{"compound": "AsNO", "space_group": "I212121, #24", "method": "r2SCAN meta-GGA", "hole mass (harmonic mean over directions) [m_e]": 2.204, "shear modulus (Hill average) [GPa]": 30.40, "Young's modulus (Hill average) [GPa]": 74.66, "Poisson's ratio (Hill average)": 0.228, "longitudinal speed of sound in a polycrystal [km/s]": 4.687}
{"compound": "NiFe8Pt", "space_group": "Cmmm, #65", "method": "GGA-PBEsol", "net magnetic moment [μB per atom]": 1.94}
{"compound": "Ba4TiSn2RuO12", "space_group": "R-3m, #166", "method": "MACE-MPA-0+D3(BJ) (machine-learned potential)", "volume [Å³ per atom]": 14.4}
{"compound": "MgSnF6", "space_group": "P312, #149", "method": "GGA-PBEsol", "mean electron effective mass [electron masses]": 0.61}
{"compound": "LiIn3As2S2", "space_group": "P-4m2, #115", "method": "GGA-PBEsol", "elastic constant C13 [GPa]": 36.14, "elastic constant C33 [GPa]": 49.03, "elastic constant C44 [GPa]": 27.57, "Poisson's ratio (Hill average)": 0.300, "longitudinal speed of sound in a polycrystal [km/s]": 3.982, "transverse speed of sound in a polycrystal [km/s]": 2.129}
{"compound": "Ta4NbGa3", "space_group": "I4/mmm, #139", "method": "r2SCAN meta-GGA", "density of states within about 0.2 eV of the Fermi level [states/eV per atom]": 0.454}
{"compound": "bcc Ga", "space_group": "Im-3m, #229", "method": "MACE-MPA-0 (machine-learned potential)", "volume [Å³ per atom]": 19.1, "measured": "Ga (Cmcm): volume = 18.63 Å³/atom (220 K, diffraction)"}
{"compound": "RhPd3", "space_group": "Pmmn, #59", "system": "on the lattice of RhNi3", "method": "r2SCAN meta-GGA", "bulk modulus [GPa]": 642}